Formula	Space group	Case	Method	Remark	Result	expt.
WGeSi	No. 6	(001)-plane biaxial strain: -2%	DFT (PBE)	-	electronic density of states near the Fermi level (within about 0.4 eV) 0.196 states/eV per atom; energy relative to the unstrained structure 18.60 meV atom⁻¹; direction-averaged in-plane stress σ_ip (positive for tension) -10.47 GPa	-
WZrTe4	No. 11	in the WMoTe4 lattice	PBE+D3(BJ)	-	calculated bandgap energy 0.00 eV	-
SnSiO4	No. 4	(010)-plane biaxial strain: +1%	DFT (PBEsol)	-	cell volume per atom 15.0 Å³ per atom	-
TiGeSi	No. 15	-	PET-OMat-S (machine-learned potential)	-	cell volume per atom 15.2 Å³ per atom	-
SnCdO2	No. 8	Cm site ordering, fraction of unlike pairs = 33%	r2SCAN meta-GGA	doubtful: it includes the strain energy of another functional's geometry	formation enthalpy -1.27 eV atom⁻¹	-
zinc-blende SnGe	-	-	DFT (PBEsol)	-	B_0 52 GPa	-
In4Al2P3As3	No. 25	-	PET-OMat-S (machine-learned potential)	-	formation enthalpy -0.32 eV atom⁻¹	-
Pb2FeB2O6	No. 14	-	PBE+U	-	largest single-site spin moment (m_max) 3.750 μB	-
BaAl2SnO6	P4/mmm	-	SevenNet-l3i5 (machine-learned potential)	-	cell volume per atom 11.2 Å³ per atom	-
cubic diamond (C)	-	(111)-plane biaxial strain: -0.75%	PET-OMat-S+D3(BJ) (machine-learned potential)	-	energy relative to the unstrained structure 2.502 meV atom⁻¹; direction-averaged in-plane stress σ_ip (positive for tension) -9.592 GPa	-
KNaSbNbO6	No. 216	(110)-plane biaxial strain: +1.5%	DFT (PBE)	-	ε_∞ (isotropic average) 4.853; direction-averaged n(0) 2.203	-
Cr2WHfN4	No. 156	(0001)-plane biaxial strain: -1%	DFT (PBEsol)	doubtful	electronic density of states near the Fermi level (within about 0.4 eV) 0.505 states/eV per atom; energy relative to the unstrained structure 4.197 meV atom⁻¹; direction-averaged in-plane stress σ_ip (positive for tension) -7.070 GPa	-
SnWO5	No. 26	-	DFT (PBEsol)	-	lattice parameter a 3.542 angstrom; lattice constant b 5.179 angstrom; lattice parameter c 12.55 angstrom; D_calc 5.517 g/cm3; mean nearest-neighbor separation 1.860 angstrom; longest O bond length in the first coordination shell 2.021 angstrom	-
MgZn3O4	No. 156	(0001)-plane biaxial strain: -2%	HSE06@PBE	-	calculated minimum direct band gap 2.989 eV	MgZn3O4 (alloy, P63mc): band gap = 3.83 eV (film, optical absorption)
YNbO4	No. 65	-	MACE-MPA-0 (machine-learned potential)	without LO-TO splitting	highest-frequency Γ mode without LO–TO splitting 742 cm^-1	YNbO4 (M fergusonite (monoclinic), C2/c): highest zone-centre phonon = 815 cm⁻¹ (powder, Raman-active modes only, Raman spectroscopy)
NaAgNb2O6	No. 146	-	vdW-DF2	doubtful: it includes the strain energy of another functional's geometry	formation enthalpy -2.51 eV atom⁻¹	-
Ba2TiSnO6	P4/mmm	-	HSE06 hybrid DFT	-	calculated minimum direct band gap 3.466 eV	-
SnSi3	No. 115	+2.25% strain along [110], no Poisson relaxation	GW (G₀W₀@PBE)	-	calculated bandgap energy 0.60 eV	-
InGa2AlO6	No. 146	-	DFT (PBE)	-	cell volume per atom 10.4 Å³ per atom	-
Bi2Sb4Se2Te7	C2/m	+2.4% uniaxial strain along [010]	PBE+D3(BJ)	-	energy relative to the unstrained structure 2.780 meV atom⁻¹; axial stress under uniaxial loading (tensile positive) 1.231 GPa	-
InGaAl2SbAs3	No. 38	-	MACE-MPA-0 (machine-learned potential)	without LO-TO splitting	highest-frequency Γ mode without LO–TO splitting 334 cm^-1	-
HfGeTi2O8	Pmm2	on the lattice of HfZrTi2O8	B3LYP+D3(BJ)	-	calculated bandgap energy 2.92 eV	-
cubic pyrochlore Ca2Nb2O7	-	-	WC	-	calculated bandgap energy 1.60 eV	Ca2Nb2O7 (phase not stated): band gap = 4.3 eV (powder)
cubic HfO2	-	-	DFT (PBE)	-	formation enthalpy -3.39 eV atom⁻¹	HfO2 (phase not stated): formation enthalpy = -1113 kJ/mol (298 K)